Calculated properties

HSE06@PBE run on KTlF4 in I4/mcm finished: calculated VBM–CBM gap = 4.17 eV
DFT-r2SCAN run on PtIr7Ge7Si in Cm finished: calculated VBM–CBM gap = 0.00 eV
DFT-PBE run on ordered CdS0.125Se0.875 in Pm, +6.75% shear, axes [100] and [001] finished: calculated VBM–CBM gap = 0.73 eV
PBE0@PBE run on thortveitite-type Mg2As2O7 in C2/m finished: calculated VBM–CBM gap = 5.63 eV
DFT-r2SCAN run on Cr2S3 in R-3 finished: calculated VBM–CBM gap = 0.69 eV [experiment: band gap = 0.98 eV (powder, UV-Vis absorption)]
DFT-PBEsol run on Ga2AlN3 in Cm finished: calculated VBM–CBM gap = 2.54 eV [experiment: Ga2AlN3 (alloy, P63mc): band gap = 4.09 eV (film, photoluminescence peak)]
DFT-PBE run on ordered Mg0.25Zn0.75O in P3m1 finished: calculated VBM–CBM gap = 1.14 eV [experiment: Mg0.25Zn0.75O (alloy, P63mc): band gap = 3.83 eV (film, optical absorption)]
HSE06@PBE run on HfGe2SiO8 in Pmmm finished: calculated VBM–CBM gap = 3.46 eV
r2SCAN+rVV10 run on FeCl2 in C2/m, lattice parameters set to MnCl2 values finished: calculated VBM–CBM gap = 0.00 eV
r2SCAN+SOC run on Al6As in R-3m finished: calculated VBM–CBM gap = 0.00 eV
B3LYP run on AlInSiGeO7 in P1 finished: calculated VBM–CBM gap = 4.86 eV
PBEsol+D3 run on MgGa2O4 in R3m finished: calculated VBM–CBM gap = 2.23 eV
HSE06@PBE run on Al2BiSb in P-4m2 finished: calculated VBM–CBM gap = 0.93 eV
HSE06@PBE run on La2O2Se in P-3m1, under biaxial strain of +1% in the (10-10) plane finished: calculated VBM–CBM gap = 3.41 eV
DFT-PBEsol run on cubic CoSe2 in Pa-3, +2% uniaxial strain along [111], other dimensions held finished: calculated VBM–CBM gap = 0.00 eV [experiment: unstrained CoSe2 (pyrite, Pa-3): band gap = 0 eV (a metal, no gap)]
HSE03 run on rutile TiO2 in P42/mnm, +4.5% shear strain between [001] and [100] finished: calculated VBM–CBM gap = 3.07 eV [experiment: unstrained TiO2 (rutile, P42/mnm): band gap = 3.0 eV (direct)]
GW (G0W0 from PBE) run on ordered Sn0.125Ge0.125Si0.75 in P-42m, ε_[110] = +0.75%, uniaxial finished: calculated VBM–CBM gap = 0.55 eV
AM05 run on Cu3VO4 in I-42m (remark: doubtful: the gap is so narrow that the bands may be crossed or inverted) finished: calculated VBM–CBM gap = 0.09 eV [experiment: optical gap = 1.17 eV (roughly, at an unstated temperature, by diffuse reflectance, on a powder)]
revPBE run on BaSrZr2S6 in P-6m2 finished: calculated VBM–CBM gap = 0.00 eV
DFT-PBEsol run on w-AlN finished: calculated VBM–CBM gap = 4.11 eV [experiment: band gap = 6.0 eV (hexagonal)]
DFT-PBE run on CdZn11 in Pmm2, under biaxial strain of +1% in the (100) plane finished: calculated VBM–CBM gap = 0.00 eV
DFT-PBE run on TiSiO4 in F-43m finished: calculated VBM–CBM gap = 3.91 eV
DFT (LDA) run on Ti2Si3C3Sn2 in P3m1 finished: calculated VBM–CBM gap = 0.00 eV
PBE0@PBE run on monoclinic ZnWO4 finished: calculated VBM–CBM gap = 5.35 eV
DFT-PBEsol run on As, 2D slab finished: calculated VBM–CBM gap = 0.15 eV
DFT (LDA) run on Ti2Ru4PtAl3 in R3m, ε_[0001] = +3%, uniaxial finished: calculated VBM–CBM gap = 0.00 eV
DFT-PBEsol run on ZrTa3Si4 in Pm, +1.8% shear strain between [001] and [010] finished: calculated VBM–CBM gap = 0.00 eV
DFT-PBEsol run on AgInBi2 in P-6m2, lattice parameters set to AgInSn2 values finished: calculated VBM–CBM gap = 0.00 eV
DFT-PBEsol run on SnO, 2D slab, biaxial in-plane strain ε = +1.6% finished: calculated VBM–CBM gap = 2.46 eV
MS2 run on tetragonal PbTiO3 finished: calculated VBM–CBM gap = 1.93 eV
DFT-PBE run on marshite (CuI) finished: calculated VBM–CBM gap = 1.12 eV [experiment: band gap = 2.95 eV (sphalerite, 298 K, direct)]
DFT-r2SCAN run on 2H-WS2 in P63/mmc finished: calculated VBM–CBM gap = 1.11 eV [experiment: band gap = 1.4 eV (indirect, bulk)]